DFT results

We ran r2SCAN+U+rVV10 on Ca7MnTaW7O32 in P1 and found that its bulk modulus is 86 GPa. When BaSn2TeSe2 in P-3m1 is calculated with r2SCAN+rVV10, the bulk modulus is 47 GPa. When Co$_{19}$Ir$_5$ in P$\bar{6}$m2 is calculated with DFT (r2SCAN), the bulk modulus is 241 GPa. When Hf$_5$Hg$_4$N$_4$ in R$\bar{3}$m is calculated with DFT (r2SCAN), the bulk modulus is 117 GPa. We ran DFT-PBEsol on Ba₂Nd₂Cd₂H in I-4 and found that its bulk modulus is 29 GPa. When HgV2TeO8 in P21/c is calculated with DFT (r2SCAN), the bulk modulus is 29 GPa. When Co$_2$NTa$_4$ in Fd$\bar{3}$m is calculated with DFT (r2SCAN), the bulk modulus is 260 GPa. When Rb2VSe3 in C2/m is calculated with DFT (r2SCAN), the bulk modulus is 17 GPa. We ran DFT (r2SCAN) on As$_2$La$_3$S in Immm and found that its bulk modulus is 74 GPa. When Ge$_{23}$Hg$_3$ in Pm$\bar{3}$n is calculated with r2SCAN+rVV10, the bulk modulus is 68 GPa. We ran DFT (r2SCAN) on LiMnO$_4$ in Cmcm and found that its bulk modulus is 32 GPa. Experimentally, MgO6Ta2 (P42/mnm) has a bulk modulus of 205.8 GPa (powder, high-pressure synchrotron X-ray diffraction). When MgO$_6$Ta$_2$ in P4$_2$/mnm is calculated with DFT (r2SCAN), the bulk modulus is 194 GPa.